First-principles data

- NbP (I41md): MACE-MPA-0 (machine-learned potential) (remark: without LO-TO splitting) highest Γ-point phonon frequency 280 cm-1; vs measured: highest zone-centre phonon = 389.2 cm⁻¹ (non-centrosymmetric body-centred tetragonal (NbAs type), single crystal, 300 K, polarized micro-Raman)
- rock-salt SiC (No. 225), (001) plane strained biaxially by +2%: GFN1-xTB (tight binding) (remark: without LO-TO splitting) highest Γ-point phonon frequency 397 cm-1; vs measured: unstrained SiC (3C (zinc blende), F-43m): highest zone-centre phonon = 797.5 cm⁻¹ (292 K, FTIR reflectance)
- SrScFeMnO6 (No. 146): PET-OMat-S (machine-learned potential) (remark: without LO-TO splitting) highest Γ-point phonon frequency 612 cm-1
- KCdSb (No. 129), +1.5% [110] uniaxial strain, lateral dimensions fixed: AM05 (remark: without LO-TO splitting) highest Γ-point phonon frequency 140 cm-1